First-principles data

- ScBi₂FeO₆ (space group R3), ε = +1.5% along [0001], all other strain components zero: optB88-vdW (remark: not the ground state) maximum atom-resolved spin moment 3.928 μ_B
- Sb₂MnO₅ (space group Cmc2₁): PBE+U maximum atom-resolved spin moment 4.550 μ_B
- CuFe₂Sn₂ (space group Pmma): DFT (PBE) maximum atom-resolved spin moment 2.060 μ_B
- NiTlFeO₄ (space group Pnma): r2SCAN meta-GGA maximum atom-resolved spin moment 4.120 μ_B
- NiO (space group Fm-3m): SCAN (remark: not the ground state; doubtful) maximum atom-resolved spin moment 1.707 μ_B [expt.: ordered moment = 1.8 μB (for Ni, neutron diffraction)]
- Sr₂HfMnO₆ (space group P4/mmm), +1.5% axial strain in the [100] direction: DFT (PBEsol) (remark: not the ground state) maximum atom-resolved spin moment 2.692 μ_B, strain energy 2.531 meV atom⁻¹, applied uniaxial stress (σ > 0 for tension) 4.370 GPa
- MnBr₂, sheet: r2SCAN meta-GGA maximum atom-resolved spin moment 4.525 μ_B
- CrMnV₂O₈ (space group C2/m), biaxially strained by +0.5% in the (001) plane: DFT (PBE) maximum atom-resolved spin moment 3.638 μ_B, strain energy 0.403 meV atom⁻¹, average in-plane stress (tensile positive) 1.064 GPa
- cobalt blue (CoAl₂O₄): r2SCAN meta-GGA (remark: not the ground state) maximum atom-resolved spin moment 2.647 μ_B [expt.: ordered moment = 1.9 μB (spinel, for Co, collinear, along [001])]
- Mn₂ZrTiO₆ (space group R3), +1% axial strain in the [11̄00] direction: DFT (PBEsol) maximum atom-resolved spin moment 3.963 μ_B, strain energy 0.582 meV atom⁻¹, applied uniaxial stress (σ > 0 for tension) 1.702 GPa
- HfVO₄ (space group P4̄m2): LAK maximum atom-resolved spin moment 1.104 μ_B
- CrO (space group P42/mmc): SCAN maximum atom-resolved spin moment 3.352 μ_B
- KVSe2 (space group R3m): r2SCAN meta-GGA maximum atom-resolved spin moment 1.928 μ_B
- rutile CoF₂, biaxially strained by -0.8% in the (001) plane: DFT (PBEsol) maximum atom-resolved spin moment 2.523 μ_B, strain energy 0.685 meV atom⁻¹, average in-plane stress (tensile positive) -1.225 GPa [expt.: unstrained CoF2 (P42/mnm): ordered moment = 2.57 μB (for Co, at a low temperature)]
- Ba₂LaRuO₆ (space group R3̄): r2SCAN meta-GGA maximum atom-resolved spin moment 2.099 μ_B [expt.: Ba2LaRuO6 (P-1): ordered moment = 1.96 μB (powder, for Ru, neutron diffraction)]
- calcite-type MnCO₃, biaxially strained by -1% in the (101̄0) plane: DFT (PBEsol) maximum atom-resolved spin moment 4.442 μ_B, strain energy 1.274 meV atom⁻¹, average in-plane stress (tensile positive) -1.698 GPa [expt.: unstrained MnCO3 (calcite, R-3c): ordered moment = 5 μB (for Mn)]